MS2 predicts that the (100) surface of GaAl4P5 (space group I-4) (8.6 Å film) has an ionization potential of 5.74 eV. PET-MAD-S 1.6+D3(BJ) (machine-learned potential) predicts that a 2D form of cadmium chloride (space group R-3m) (2L) has a cleavage energy of 0.23 J/m². PBE+D3(BJ) gives a 2D form of InGaSSe (space group R3m) (3L) (remark: doubtful) an electron affinity of 4.03 eV. PBE predicts that the (0001) surface of WPb2 (space group P6222) (10.2 Å film) has a density of states within about 0.2 eV of the Fermi level of 0.915 states/eV per atom. PBE gives LiRuGa2 (space group Fm-3m) a density of states within about 0.2 eV of the Fermi level of 0.435 states/eV per atom and a mean Fermi velocity of 6.914 10⁵ m/s. LDA (VWN) gives AgAl (space group R-3m) (remark: doubtful) a density of states within about 0.4 eV of the Fermi level of 0.350 states/eV per atom. PBE+D3(BJ) gives WMoS3Se (space group Cm) a mean spacing of the layers of 6.150 Å. PBE+D3 gives the (0001) surface of low quartz (silica) (thickness t = 9.1 Å) (remark: doubtful: it includes the strain energy of another functional's geometry) a surface energy of 2.35 J/m². Experimentally, SiO2 (quartz, P3121) has a mean surface energy of 0.78 J/m² (powder). PBE+D3(BJ) predicts that the (100) ordered InP0.6As0.4 surface (space group I-4m2) (thickness t = 8.4 Å) has an electron affinity of 4.02 eV. PET-OMAD-S (machine-learned potential) gives the neutral point defect Cr_Si in A15 trichromium silicide (32-atom cell, Si-rich growth conditions) a defect formation energy of 2.47 eV. HSE06@PBE predicts that KH2OBrCl2 (space group Pc) has a calculated band gap of 3.79 eV. HSEsol predicts that the (010) hafnium oxide surface (space group P21212) (thickness t = 5.1 Å) has an ionization potential of 5.98 eV. rev-vdW-DF2 gives a 2D form of PbSnO2 (space group P21/m) (2L) an electron affinity of 3.06 eV. PBE gives Sr2Li2AlSn (space group P63mc) (remark: doubtful: it includes the strain energy of another functional's geometry) an energy of mixing from SrLiSn and SrLiAl in the P63/mmc structure of -10.82 meV/atom. PBEsol predicts that Mg2TiSn3O10 (space group Cm) (remark: doubtful) has a hole mass (harmonic mean over directions) of 2.857 m_e. PBE gives Nb substituting for Ti in Ti2SiGe (space group Cmmm) (25% Nb) a density of states within about 0.4 eV of the Fermi level of 0.610 states/eV per atom. PBE predicts that the neutral point defect V_Ca in calcium tungstate (space group I41/a) (24-atom cell, μi = μi(pure element)) has a defect formation energy of 10.69 eV. PBEsol+D3(BJ) predicts that the neutral point defect V_P in gallium phosphide (32-atom supercell) (remark: doubtful) has a net spin moment of the cell of 0.306 μB and a largest spin moment on one atom of 0.018 μB. HSE06@PBE gives Cs2HF (space group R-3m) a calculated widest gap near the Fermi level of 4.350 eV and a calculated gap between filled and empty levels of 4.350 eV. MACE-MPA-0 (machine-learned potential) predicts that NaLi7B4O10 (space group P1) has a bulk modulus of 50 GPa. HSE06@PBE predicts that the (100) θ-alumina surface (space group C2/m) (thickness t = 11.6 Å) has an ionization potential of 8.31 eV. PBE predicts that the (111) cubic magnesium germanide surface (thickness t = 3.7 Å) has a calculated band gap of 0.61 eV. Measurements on bulk Mg2Ge (Fm-3m) find a band gap of 0.54 eV (polycrystal). PBE0@PBE predicts that zirconium germanate (space group I41/a) has a calculated smallest direct gap of 6.595 eV. PBE gives W substituting for Ti (next to 2 C and 1 N) in Ti4CN (space group Cmmm) (1 in 16) (remark: doubtful: it includes the strain energy of another functional's geometry) a substitution energy of 0.65 eV. PBE predicts that the point defect Ga_Al in Co2AlSi2 (space group P-3m1) (1 in every 6 substituted) has a lattice constant a of 3.931 Å, a lattice constant c of 4.631 Å, a mean distance from the doped site to its 6 nearest neighbours of 2.389 Å and a change in volume per atom of 0.205 %. r²SCAN predicts that chalcopyrite copper indium telluride has a calculated band gap of 0.44 eV. As measured, it has a band gap of 0.93 eV (polycrystal, 295 K, diffuse reflectance). MACE-MPA-0+D3(BJ) (machine-learned potential) gives yttrium niobate (space group P2/c) an energy of formation of -3.31 eV per atom. PBE predicts that the (111) fluorite-type platinum dialuminide surface (space group Fm-3m) (thickness t = 6.8 Å) (remark: doubtful: it includes the strain energy of another functional's geometry) has a surface energy of 1.22 J/m². PBE gives the (100) BaCoNiAs2 surface (space group I-4m2) (thickness t = 8.1 Å) a density of states within about 0.2 eV of the Fermi level of 0.687 states/eV per atom, a spin polarisation near the Fermi level of 10.77 % and a largest spin moment on one atom of 0.358 μB. PBEsol predicts that the neutral point defect H_i in silver aluminate (space group P63/mmc) (32-atom supercell) (remark: doubtful) has a net spin moment of the cell of 0.116 μB and a largest spin moment on one atom of 0.017 μB. PBEsol predicts that the point defect Zn_Mg in a sheet of magnesium iodide (1 in every 12 substituted) has an electron affinity of 3.55 eV. HSEsol gives the (111) silicon surface (H-capped slab of thickness 15.8 Å) an electron affinity of 3.66 eV.